First-principles data

crystal & symmetry & system & method & remark & result & experiment \\
\hline
Ir$_2$NiCuAl$_6$ & Amm2 & pressure: 10 GPa & vdW-DF-C09 & - & density of electronic states g(E) within roughly 0.2 eV on either side of the Fermi level 0.320 states/eV per atom & - \\
C$_{18}$H$_8$N$_4$O$_2$ & C2/m & uniaxial strain ∥ [100]: -1% & rVV10 & - & strain energy per atom 0.033 meV per atom; uniaxial stress σ (positive in tension) -0.111 GPa & - \\
WIrCoCu & F-43m & at 4 GPa & PBEsol & - & density of electronic states g(E) within roughly 0.2 eV on either side of the Fermi level 0.594 states/eV per atom; avg. Fermi velocity v$_F$ 2.679 10⁵ m/s; near-E$_F$ spin polarization 50.45 %; maximum local spin moment 0.913 Bohr magnetons & - \\
InN & F-43m & - & r2SCAN & - & volume per atom 15.6 Å3/atom & InN (P63mc): volume 15.39 Å³/atom (diffraction) \\
Ga$_2$Al$_4$P$_5$As & Cm & - & PBEsol & doubtful & effective mass of electrons 0.33 mₑ & - \\
Sr$_4$PBiS & I4mm & pressure: 3 GPa & HSEsol & - & theoretical energy gap 1.17 eV & - \\
Cu$_2$Zn$_2$SSe$_3$ & Cmmm & - & r2SCAN & - & formation energy from the elements -0.32 eV/atom & - \\
TiCo$_3$Ni$_5$ & Imm2 & - & OFR2 & - & density of electronic states g(E) within roughly 0.2 eV on either side of the Fermi level 1.083 states/eV per atom; near-E$_F$ spin polarization -61.65 %; maximum local spin moment 1.580 Bohr magnetons & - \\
CuZnP$_2$O$_7$ & C2/c & - & PBEsol & - & formation energy from the elements -1.85 eV/atom & - \\
Ta$_2$TiSi$_3$C$_6$ & P3m1 & - & LAK & doubtful: it includes the strain energy of another functional's geometry & formation energy from the elements -0.08 eV/atom & - \\
CaO2 & I41/amd & - & HSE06 & doubtful & theoretical energy gap 1.22 eV & - \\
Ti2Cr2C3N & R-3m & - & vdW-DF2 & - & volume per atom 9.6 Å3/atom & - \\